Simulation summary

trigonal ordered WS₀.₇₅Se₁.₂₅ [P3m1], (0001) biaxial strain, ε = -2%
functional: HSE06@PBE
calculated electronic band gap: 1.37 eV

monoclinic MnNa₂SnTe₄ [Cm], under +1.8% shear between [010] and [100]
functional: LDA
density of states N(E) averaged over approximately E_F ± 0.2 eV: 0.448 states/eV per atom
spin polarisation of the electronic states near the Fermi level: 31.36 %
maximum spin magnetic moment on a single atom: 4.135 Bohr magnetons

monoclinic AgAl₃Cu₂O₆ [C2/m], (001) biaxial strain, ε = -0.5%
functional: revPBE+D3(BJ)
electron effective mass m*: 0.62 mₑ

monoclinic GeN₄Si₂ [P2₁/m], (001) biaxial strain, ε = -3%
functional: GGA-PBEsol
electron effective mass m*: 0.60 mₑ

orthorhombic CdO₃Zn₂ [Cmc2₁], (001) biaxial strain, ε = +3%
functional: PET-OMat-S+D3(BJ) (machine-learned potential)
average volume per atom: 13.7 Å3/atom

CoZn [P6/mmm], no spin
functional: GGA-PBE
E − E(FM start): 172.0 meV per Co atom

SSb₂Te₂, nanosheet
functional: r2SCAN+D3(BJ)
calculated electronic band gap: 0.95 eV

tetragonal AsIn₃P₂ [I-4m2]
functional: HSE06
calculated electronic band gap: 0.88 eV

Ge3Si3C2 [R3m]
functional: GGA-PBE
E_f: 0.45 eV/atom

In2GaAlAs4 [P-4m2]
functional: PBE+D3
average volume per atom: 26.0 Å3/atom

monoclinic As₄Ga₄InP [Cm]
functional: GGA-PBE
E_f: -0.32 eV/atom

trigonal Bi₃SeTe₂ [P3m1]
functional: GFN1-xTB (tight binding)
average volume per atom: 29.5 Å3/atom

GeS, sheet, on the lattice of GeSe
functional: GGA-PBE
lowest optical phonon frequency at Γ (imaginary shown as negative): 79.31 cm⁻¹

cubic strontium titanium oxide
functional: GGA-PBEsol
calculated lowest direct band-gap energy E_dir: 2.168 eV
experimental value: smallest direct gap = 3.75 eV (cubic perovskite)

monoclinic As₃Ga₅InP₃ [Cm], (001) biaxial strain, ε = -0.75%
functional: GFN1-xTB (tight binding)
strain energy E_s: 0.957 meV atom⁻¹
average in-plane normal stress (+ tensile, − compressive): -0.883 GPa

rhombohedral Mn₃NSn [R-3m]
functional: PET-OMat-S (machine-learned potential)
remark: doubtful
average volume per atom: 12.3 Å3/atom

monoclinic Al₅Cu₂NiRh₂ [C2/m], +1.6% [010] uniaxial strain, lateral dimensions fixed
functional: GGA-PBEsol
density of states N(E) averaged over approximately E_F ± 0.2 eV: 0.318 states/eV per atom
strain energy E_s: 2.813 meV atom⁻¹
stress along the uniaxial loading direction (positive for tension): 4.139 GPa

tetragonal OSiZr [P4/nmm]
functional: GGA-PBEsol
ρ_calc: 5.755 g/cm^3
average nearest-neighbor distance ⟨d_NN⟩: 2.232 Å
lattice parameter a: 3.279 Å
c lattice constant: 7.264 Å
average nearest-neighbor distance at the 5-coordinate O site: 2.348 Å

monoclinic Nb₃O₈W [P2/m], (001) biaxial strain, ε = +2%
functional: r²SCAN
lattice parameter a: 5.059 Å
cell parameter along the b axis: 2.886 Å
c lattice constant: 9.678 Å
ρ_calc: 6.940 g/cm^3
average nearest-neighbor distance ⟨d_NN⟩: 2.002 Å
shortest Nb–neighbor distance in the first coordination shell: 2.003 Å

tetragonal AsBaCaLuO₆ [P4₂/mmc], (001) biaxial strain, ε = +2%
functional: GGA-PBE
calculated lowest direct band-gap energy E_dir: 2.775 eV

monoclinic Cd₃STe₅Zn₃ [Cm], (001) biaxial strain, ε = -1.5%
functional: Stillinger-Weber (force field)
strain energy E_s: 3.840 meV atom⁻¹
average in-plane normal stress (+ tensile, − compressive): -1.408 GPa

Pb2ZrTiO6 [P4/mmm], at 5 GPa, started as P4/mmm
functional: MACE-MPA-0 (machine-learned potential)
average volume per atom: 13.3 Å3/atom

orthorhombic Hf₃P₂SSe₂ [Amm2], pressure: 6 GPa
functional: GGA-PBE
density of states N(E) averaged over approximately E_F ± 0.2 eV: 0.177 states/eV per atom

hexagonal tungsten disulphide [P6₃/mmc], +2.4% (0001) biaxial strain, out-of-plane dimension fixed
functional: LDA
strain energy E_s: 18.70 meV atom⁻¹
average in-plane normal stress (+ tensile, − compressive): 7.013 GPa

hexagonal cadmium telluride, (0001) biaxial strain, ε = -2%
functional: GGA-PBE
remark: doubtful
average high-frequency dielectric constant: 8.997
polarization-averaged long-wavelength refractive index: 2.999
experimental value: unstrained CdTe (F-43m): refractive index = 2.6724 (at 10000 nm, 300 K); unstrained CdTe (phase not stated): electronic permittivity = 7.2 (80 K)

MnO2 [Fm-3m]
functional: PET-OMat-S (machine-learned potential)
relative energy E_rel (reference: Fd-3m structure): 283.5 meV atom⁻¹

orthorhombic magnesium germanium arsenide [Pna2₁]
functional: GGA-PBEsol
E_f: -0.23 eV/atom

PbGeO3 [Cm], +2% uniaxial strain along [100]
functional: LDA
lattice parameter a: 13.88 Å
cell parameter along the b axis: 2.957 Å
c lattice constant: 7.230 Å
ρ_calc: 7.489 g/cm^3
average nearest-neighbor distance ⟨d_NN⟩: 1.912 Å
shortest O–neighbor distance in the first coordination shell: 1.740 Å
experimental value: unstrained PbGeO3 (phase not stated): density = 6.54 g/cm³ (single crystal)

rhombohedral Bi₄Ge₂Se₃Te₅ [R3m]
functional: rev-vdW-DF2
average volume per atom: 30.5 Å3/atom

NbReS₄, nanosheet
functional: GGA-PBE
conduction band minimum below the vacuum level: 4.50 eV

trigonal CrCuSeTe [P3m1], -1.6% axial strain in the [0001] direction
functional: GGA-PBEsol
remark: doubtful
stress along the uniaxial loading direction (positive for tension): -1.039 GPa

cubic ordered Mg₀.₇₅Zn₀.₂₅O [Pm-3m]
functional: RPBE+D3
calculated electronic band gap: 2.19 eV